Calculated properties

Q: What does HSE06 hybrid DFT give for the (11-20) surface of La3BiS2 (space group P-3m1) (4.3 Å film)?
A: The calculated band gap is 0.00 eV.

Q: What does r2SCAN meta-GGA give for a (110)-oriented Pt2Pd4In surface (space group C2/m) (10.7 Å film)?
A: The calculated band gap is 0.00 eV.

Task: estimate the HSE06 hybrid DFT result for a (001) slab of SrMgZn (about 8 Å thick (on the ordered crystal's own axes), with Ca for the outermost Sr).
Answer: calculated band gap 0.00 eV

Q: What does HSE12s give for the (001) surface of YNi4Sn6 (space group I-42m) (4.6 Å film)?
A: The calculated band gap is 0.00 eV.

Task: estimate the HSE06 hybrid DFT result for LaAl3S6 (space group R3).
Answer: calculated band gap 2.94 eV

Q: What does PBEsol+DMFT give for La4HfZrRu2As4O4 (space group I-42m)?
A: The calculated band gap is 0.00 eV.

Q: What does N12 give for a (010)-oriented Ga2BiSbO8 surface (space group Cmmm) (10.0 Å film)?
A: The calculated band gap is 0.59 eV.

Task: estimate the HSE06 hybrid DFT result for Y3MgZnGa (space group Cm).
Answer: calculated band gap 0.00 eV

Q: What does rVV10 give for a sheet of ZrTaSn2Se8 (space group P2/m) (2 layers)?
A: The calculated band gap is 0.00 eV.

Q: What does HSE03 give for a (110)-oriented MgFe4Rh5 surface (space group P4/mmm) (4.2 Å film)?
A: The calculated band gap is 0.00 eV.

Task: estimate the PBEsol+DMFT result for a (110)-oriented Cr3CN surface (space group Cmcm) (5.3 Å film).
Answer: calculated band gap 0.00 eV

Task: estimate the HSE06 hybrid DFT result for CaSnSeS (space group I-4m2).
Answer: calculated band gap 0.00 eV

Task: estimate the HSE06+D3 result for Sb2SSe2 (space group R-3m).
Answer: calculated band gap 0.38 eV
In experiments on Sb2SSe2 (alloy, Pnma), the band gap is 1.25 eV (nanostructure, optical absorption).

Task: estimate the r2SCAN meta-GGA result for an ultrathin sheet of Ge2Si3C5 (space group Imm2) (2 layers).
Answer: calculated band gap 0.00 eV

Task: estimate the HSE12s result for FeTeO3F (space group P2_1/c) (remark: not the ground state).
Answer: calculated band gap 4.07 eV

Q: What does DSH give for Rb4TeSSe4 (space group Cm)?
A: The calculated band gap is 2.26 eV.

Q: What does vdW-DF-cx give for a (100)-oriented PdAu4Ag3 surface (space group I4/mmm) (4.0 Å film)?
A: The calculated band gap is 0.00 eV.

Task: estimate the HSE06 hybrid DFT result for Y2ScIrGa3Sn2 (space group Amm2).
Answer: calculated band gap 0.00 eV

Q: What does r2SCAN+SOC give for a (10-10)-oriented HfAu2Al surface (space group P6_3/mmc) (7.6 Å film)?
A: The calculated band gap is 0.00 eV.

Task: estimate the SCAN+rVV10 result for a (100)-oriented SrPtAl2Si surface (space group I4mm) (8.4 Å film).
Answer: calculated band gap 0.00 eV

Task: estimate the r2SCAN+rVV10 result for the (11-20) surface of CoPtGe4 (space group R-3m) (8.1 Å film).
Answer: calculated band gap 0.00 eV

Q: What does HSE06 hybrid DFT give for the (100) surface of Hf2CrSi2 (space group P4/mbm) (16.0 Å film)?
A: The calculated band gap is 0.00 eV.

Task: estimate the HSE12 result for a (110)-oriented Ca2AuBi surface (space group Fm-3m) (10.6 Å film).
Answer: calculated band gap 0.48 eV

Task: estimate the r2SCAN meta-GGA result for a (10-10)-oriented Mg3CuAl3Ge2 surface (space group P-62m) (17.4 Å film).
Answer: calculated band gap 0.00 eV